Computed values

BaRh<sub>6</sub>As<sub>4</sub> (space group No. 187) was studied in r²SCAN, where its Drude plasma frequency equals 3.18 eV, its Fermi velocity v<sub>F</sub> (rms) equals 3.70 ×10⁵ m/s, its λ × ρ<sub>0</sub> equals 18.9 ×10⁻¹⁶ Ω m², its min. plasma freq. equals 3.15 eV, its maximum plasma frequency equals 3.24 eV and its product of bulk resistivity and mean free path (ρ<sub>0λ</sub>) along the optimal axis equals 18.2 ×10⁻¹⁶ Ω m². Y<sub>8</sub>Te<sub>4</sub>SeS<sub>3</sub> (space group No. 166) was studied in r²SCAN+rVV10, where its bulk resistivity times mean free path along the axis where the product is largest equals 108 ×10⁻¹⁶ Ω m². RbAcMo<sub>2</sub>O<sub>8</sub> (space group No. 126) was studied in r²SCAN, where its calculated minimum direct band gap with spin-orbit coupling equals 4.34 eV. Within r²SCAN, Nb<sub>5</sub>Ru<sub>6</sub>Pd (space group No. 71) is found to have a principal EFG component V<sub>zz</sub> at the Pd site of 2.45 ×10²¹ V/m², a Pd-site field-gradient asymmetry parameter of 0.03, a magnitude of the Pd quadrupole coupling constant of 39.2 MHz and a highest ν<sub>NQR</sub>(Pd) of 11.7 MHz. Within r²SCAN with spin–orbit coupling, Sc<sub>3</sub>Fe<sub>7</sub>Co<sub>2</sub> (space group No. 166) is found to have a Co orbital moment for magnetization along the c axis of 0.079 μ_B and a local orbital moment on Co for spin quantisation along the a axis of 0.061 μ_B. Within r²SCAN, CrPd<sub>2</sub> (space group No. 62) is found to have a volume of 14.8 Å^3/atom. NdCu3Fe4O12 (space group Im-3) was studied in r²SCAN+U shifted to the HSE06 gap (remark: 4f levels left out), where its refractive index n (λ → ∞) equals 2.79, its ion-clamped dielectric constant equals 7.80, its index of refraction n for 589 nm light equals 3.83, its photon energy hν at the 1 per micron onset of direct absorption equals 2.11 eV, its calculated onset–gap separation (E<sub>onset</sub> − E<sub>gap</sub>) equals 0.00 eV and its photon energy hν at the 10 per micron onset of direct absorption equals 2.24 eV. Within r²SCAN, La2NiAg (space group P4/mmm) is found to have a reflectance dip wavelength of 420 nm and a reflectivity at the bottom of the spectral dip of 44 %. Ba2Ag5GaAl4 (space group Amm2) was studied in r²SCAN, where its DOS(E<sub>F</sub>) equals 0.34 per eV per atom. Within r²SCAN, YPdGa (space group P-6m2) is found to have a volume-normalized absorption cross section of a small nanosphere in water (400–700 nm) of 33 μm²/μm³ and a volume-normalized absorption cross section of a small nanosphere in water (700–1350 nm) of 4.6 μm²/μm³. Within r²SCAN+rVV10 shifted to the HSE06 gap, C<sub>9</sub>H<sub>16</sub>ClCuNO<sub>8</sub> (space group No. 2) is found to have a photon energy hν at the 1 per micron onset of direct absorption of 4.28 eV, a calculated onset–gap separation (E<sub>onset</sub> − E<sub>gap</sub>) of 0.03 eV, a photon energy hν at the 10 per micron onset of direct absorption of 6.14 eV, an absorption coefficient at 589 nm from direct transitions of 0.00 per μm and a theoretical maximum power conversion efficiency of a 0.5 μm thick solar cell from direct absorption of 0.0 %. Mg<sub>2</sub>OSe (space group No. 59) was studied in r²SCAN, where its principal EFG component V<sub>zz</sub> at the O site equals -0.61 ×10²¹ V/m², its O-site field-gradient asymmetry parameter equals 0.34, its magnitude of the O quadrupole coupling constant equals 0.379 MHz, its highest ν<sub>NQR</sub>(O) equals 0.111 MHz, its principal EFG component V<sub>zz</sub> at the Se site equals 3.44 ×10²¹ V/m² and its Se-site field-gradient asymmetry parameter equals 0.29. KLuMgTe<sub>3</sub> (space group No. 63) was studied in r²SCAN+rVV10, where its formation energy relative to the convex hull equals 31 meV atom⁻¹, its E<sub>coh</sub> equals 3.83 eV per atom, its density equals 5.21 g/cc and its formation energy E<sub>f</sub> calculated with spin–orbit coupling (SOC) equals -1.352 eV per atom. Y<sub>2</sub>Pd<sub>4</sub>InSn (space group No. 164) was studied in r²SCAN, where its closest Pd–In contact distance equals 2.74 angstrom, its closest Pd–Sn contact distance equals 2.75 angstrom and its closest Y–Pd contact distance equals 2.98 angstrom. MnPt<sub>3</sub>Sb<sub>8</sub> (space group No. 148) was studied in r²SCAN, where its closest Pt–Sb contact distance equals 2.69 angstrom and its closest Mn–Sb contact distance equals 2.73 angstrom. Within r²SCAN, TaSiAs (space group No. 129) (remark: metallic, and in good metals electrons carry most of the heat) is found to have an electronic contribution to the thermal conductivity at room temperature (Wiedemann–Franz law) of 17 W/(m·K), a Pugh's ductility index (B/G) of 1.55, a longitudinal wave speed c<sub>L</sub> of 5.68 km s⁻¹, a shear wave velocity of 3.34 km s⁻¹, a Debye velocity of 3.70 km s⁻¹, a Debye temperature (Θ<sub>D</sub>) of 437 K and a minimum phonon thermal conductivity of 1.1 W/(m·K). ScZr<sub>2</sub>Ni<sub>3</sub> (space group No. 123) was studied in r²SCAN, where its Sc 3d electron count per atom (filled states) equals 1.9, its barycentre of the filled part of the Sc 3d band referenced to the Fermi energy equals -2.18 eV, its Zr 4d electron count per atom (filled states) equals 3.2, its barycentre of the filled part of the Zr 4d band referenced to the Fermi energy equals -2.60 eV, its Ni 3d electron count per atom (filled states) equals 8.8 and its barycentre of the filled part of the Ni 3d band referenced to the Fermi energy equals -2.25 eV. Within r²SCAN+rVV10, TlCl<sub>2</sub> (space group No. 88) is found to have an elastic stiffness C16 of -4.0 GPa. Ta<sub>6</sub>CoSn<sub>2</sub> (space group No. 189) was studied in r²SCAN, where its closest Ta–Co contact distance equals 2.47 angstrom and its closest Ta–Sn contact distance equals 2.86 angstrom. Within r²SCAN, bcc Fe (space group No. 229) is found to have a log-log slope of magnetic moment versus volume of 0.46 and a bulk modulus under hydrostatic loading of 184 GPa. Measurements on it find a bulk modulus of 168 GPa. Within r²SCAN, Mg<sub>2</sub>VPt<sub>9</sub> (space group No. 123) is found to have an E<sub>f</sub> of -0.62 eV per atom. Within r²SCAN, BaCaSi (space group Pnma) is found to have an average net Bader charge per Ba atom of 1.13 e, an average net Bader charge per Ca atom of 1.30 e and an average net Bader charge per Si atom of -2.43 e. C<sub>22</sub>H<sub>14</sub>Cl<sub>2</sub>F<sub>4</sub>N<sub>6</sub>O<sub>2</sub>Zn (space group No. 5) was studied in r²SCAN+rVV10, where its E<sub>f</sub> equals -0.31 eV per atom. Within r²SCAN, Ca<sub>2</sub>MgAu<sub>4</sub>Zn<sub>3</sub> (space group No. 115) is found to have a bulk resistivity times mean free path along the axis where the product is largest of 18.6 ×10⁻¹⁶ Ω m².